Computed values

Task: estimate the HSE06 hybrid DFT result for tetragonal Ba2GaO3Br [P4/nmm, tetragonal] (at 9 GPa).
Answer: volume 16.7 Å³ per atom

Q: What does r2SCAN meta-GGA give for orthorhombic Ag3In2 [Fddd, orthorhombic]?
A: The volume is 20.1 Å³ per atom.

Q: What does PET-OMat-S (machine-learned potential) give for orthorhombic Ta6NbWC4N4 [Fmm2, orthorhombic] (ε_[010] = +1%, uniaxial)?
A: The volume is 11.2 Å³ per atom.

Task: estimate the r2SCAN+rVV10 result for Sr3TiPbO7 [I4mm].
Answer: volume 14.2 Å³ per atom

As measured, unstrained TiAl2 (Cmmm) has a volume of 16.09 Å³/atom (diffraction).
Task: estimate the MACE-MPA-0 (machine-learned potential) result for tetragonal TiAl2 [I41/amd, tetragonal] (-0.8% (100) biaxial strain).
Answer: volume 15.6 Å³ per atom

Task: estimate the LAK result for hexagonal TiPtAl [P63/mmc, hexagonal].
Answer: volume 15.6 Å³ per atom

Experimentally, BP (F-43m) has a volume of 11.68 Å³/atom (diffraction).
Task: estimate the r2SCAN meta-GGA result for tetragonal BP [P42/mnm, tetragonal].
Answer: volume 12.3 Å³ per atom

Experiment gives C4H8Cl2N8Zn (P21/c) at ambient pressure a volume of 12.12 Å³/atom (293 K, diffraction).
Task: estimate the r2SCAN+rVV10 result for monoclinic C4H8Cl2N8Zn [P21/c, monoclinic] (at 3 GPa).
Answer: volume 9.9 Å³ per atom

As measured, unstrained TlPbI3 (Cmcm) has a volume of 40.81 Å³/atom (diffraction).
Q: What does PET-MAD-S 1.6 (machine-learned potential) give for TlPbI3 [Cmcm] (+2.4% biaxial strain in the (001) plane)?
A: The volume is 43.4 Å³ per atom.

Q: What does HSE06+D3 give for triclinic C7H7FO4 [P-1, triclinic]?
A: The volume is 9.6 Å³ per atom.

Task: estimate the r2SCAN meta-GGA result for tetragonal Pb3Mg2S5 [I4/mmm, tetragonal].
Answer: volume 23.6 Å³ per atom

When unstrained NaZnSb (P4/nmm) is measured, the volume is 24.61 Å³/atom (diffraction).
Task: estimate the r2SCAN meta-GGA result for tetragonal NaZnSb [P4/nmm, tetragonal] (+3% (001) biaxial strain).
Answer: volume 25.1 Å³ per atom

Q: What does EAM (force field) give for Fe4CoNi15 [P4/mmm] (at 3 GPa)?
A: The volume is 10.9 Å³ per atom.

In the lab, PbSe (Fm-3m) shows a volume of 28.45 Å³/atom (120 K, diffraction).
Q: What does DFT (PBEsol) give for cubic PbSe [I-43m, cubic]?
A: The volume is 53.5 Å³ per atom.

Q: What does r2SCAN meta-GGA give for tetragonal CaAl2Se2S2 [P-4, tetragonal]?
A: The volume is 25.0 Å³ per atom.

Q: What does DFT (PBEsol) give for orthorhombic B4BiAsSb2 [Amm2, orthorhombic]?
A: The volume is 17.4 Å³ per atom.

Task: estimate the r2SCAN meta-GGA result for TaWMoN3 [R3].
Answer: volume 10.3 Å³ per atom

Task: estimate the r2SCAN meta-GGA result for rhombohedral In2Al3AsBi4 [R3m, rhombohedral].
Answer: volume 32.6 Å³ per atom

Q: What does r2SCAN meta-GGA give for orthorhombic BaNi2Si [Pmmn, orthorhombic]?
A: The volume is 19.7 Å³ per atom.

Measurements on AmO2 (Fm-3m) find a volume of 12.95 Å³/atom (diffraction).
Task: estimate the HSE06 hybrid DFT result for fluorite AmO2.
Answer: volume 12.9 Å³ per atom

In the lab, unstrained C14H8Se2 (P21/c) shows a volume of 12.07 Å³/atom (298 K, diffraction).
Task: estimate the r2SCAN+D3(BJ) result for monoclinic C14H8Se2 [P21/c, monoclinic] (-1% (100) biaxial strain).
Answer: volume 11.3 Å³ per atom

Task: estimate the DFT-LDA result for monoclinic Zn2Hf2GeO8 [C2/m, monoclinic].
Answer: volume 11.4 Å³ per atom

Task: estimate the HSE06 hybrid DFT result for triclinic Ti4NbW3Cu4 [P-1, triclinic].
Answer: volume 14.9 Å³ per atom

Q: What does r2SCAN meta-GGA give for Zr4N2SbS [P-6m2]?
A: The volume is 16.2 Å³ per atom.

Task: estimate the DFT (PBEsol) result for monoclinic FeNi8Au2 [C2/m, monoclinic].
Answer: volume 11.7 Å³ per atom

Task: estimate the DFT (PBEsol) result for cubic MoRhCoCu [F-43m, cubic] (remark: not the ground state).
Answer: volume 12.7 Å³ per atom

Q: What does DFT (PBEsol) give for monoclinic ordered ZnTe0.25S0.25Se0.5 [Cm, monoclinic] (ε_[010] = +2.4%, uniaxial)?
A: The volume is 23.0 Å³ per atom.

Task: estimate the r2SCAN meta-GGA result for monoclinic ordered GeTe0.5S1.5 [C2, monoclinic] (ε_[010] = -0.5%, uniaxial).
Answer: volume 27.4 Å³ per atom

Q: What does BEEF-vdW give for orthorhombic IrCoRhAl4 [Amm2, orthorhombic] (+2% (001) biaxial strain)?
A: The volume is 14.9 Å³ per atom.

Q: What does r2SCAN meta-GGA give for Ru4Pd4Ni [I4/mmm] (+3% uniaxial strain along [001])?
A: The volume is 14.1 Å³ per atom.

Q: What does r2SCAN meta-GGA give for tetragonal V8Au [I4/mmm, tetragonal]?
A: The volume is 13.7 Å³ per atom.

Q: What does DFT (PBEsol) give for tetragonal Ni9SbSn2 [P4/mmm, tetragonal]?
A: The volume is 12.4 Å³ per atom.